First-principles data

- cadmium dichloride (R$\bar{3}$m, No. 166), +1.2% biaxial strain in the (0001) plane: HSE06@PBE calculated minimum direct band gap 4.816 eV [experiment: unstrained CdCl2 (R-3m): band gap 6.4 eV (single crystal, near-normal-incidence reflectance)]
- ScAlN2 (R3m), +1.6% uniaxial strain along [1-100], other dimensions held: GGA-PBEsol calculated minimum direct band gap 3.084 eV
- defect chalcopyrite cadmium aluminum sulfide (I$\bar{4}$, No. 82): HSE06@PBE calculated minimum direct band gap 4.019 eV [experiment: optical gap 3.94 eV (assuming a direct transition, at 85 K, from optical transmittance and reflectance, on a single crystal)]
- CuBa$_{2}$O$_{2}$Cl (R$\bar{3}$m, No. 166), +1.5% uniaxial strain along [0001], other dimensions held: HSE06 calculated minimum direct band gap 3.974 eV
- PbMgSe$_{2}$ (R$\bar{3}$m, No. 166): GW (G0W0@PBEsol) calculated minimum direct band gap 1.497 eV
- cobalt sulfoantimonide (P2$_{1}$3, No. 198): HSEsol calculated minimum direct band gap 1.485 eV [experiment: CoSbS (Pbca): band gap 0.62 eV (single crystal, 10 K, absorption edge in optical conductivity)]
- Zn$_{2}$MgO$_{3}$ (I$\bar{4}$m2, No. 119): MS2 calculated minimum direct band gap 1.476 eV [experiment: Zn2MgO3 (alloy, P63mc): band gap 3.99 eV (film, optical transmission)]
- disodium telluride (Fm$\bar{3}$m, No. 225), -1.6% uniaxial strain along [110]: GW (G0W0@PBE) calculated minimum direct band gap 3.487 eV
- boron monoarsenide (F$\bar{4}$3m, No. 216), on the lattice of BP: GGA-PBE calculated minimum direct band gap 3.558 eV [experiment: unstrained BAs (zinc blende, F-43m): smallest direct gap 4.12 eV (300 K, spectroscopic ellipsometry)]
- NaNCO (R3m, No. 160), at 2 GPa: HSE06@PBE calculated minimum direct band gap 6.217 eV
- CdZn2SSe2 (I-4m2): LAK calculated minimum direct band gap 2.120 eV
- SiGe (P$\bar{3}$m1, No. 164), +3% biaxial strain in the (0001) plane, other dimensions held: r²SCAN (remark: doubtful: the gap is so narrow that the bands may be crossed or inverted) calculated minimum direct band gap 0.022 eV
- calcium dicarbide-I (I4/mmm, No. 139), at 5 GPa: r²SCAN+D3(BJ) calculated minimum direct band gap 2.479 eV
- Al$_{2}$PSb (P$\bar{4}$m2, No. 115), +2.4% uniaxial strain along [110], other dimensions held: PBEsol+D3(BJ) calculated minimum direct band gap 0.502 eV
- cadmium thiogallate (CdGa$_{2}$S$_{4}$): HSE06@PBE calculated minimum direct band gap 3.276 eV [experiment: smallest direct gap 3.25 eV (thiogallate, 300 K, forbidden transition, optical)]
- zinc blende gallium monoarsenide: GW (G0W0@PBEsol) calculated minimum direct band gap 1.188 eV [experiment: band gap 1.42 eV (zincblende, 300 K, spectroscopic ellipsometry)]